Calculated properties

Hf1 La1 P2 (R-3m) by PBEsol → ⟨ρλ⟩ (orientational average) 15.74 10⁻¹⁶ Ω m², ab-plane ρ × λ 15.31 10⁻¹⁶ Ω m², ρ_0λ along c 16.67 10⁻¹⁶ Ω m², Voigt-Reuss-Hill Poisson ratio ν_VRH 0.255, longitudinal sound velocity v_l (polycrystalline) 5.178 km s⁻¹, aggregate shear-wave velocity V_S 2.970 km s⁻¹
monoclinic disilver carbonate by HSEsol → computed E_gap 1.95 eV; vs measured: optical gap 2.36 eV (from a Tauc plot for an indirect gap, at an unstated temperature, by diffuse reflectance, on a powder)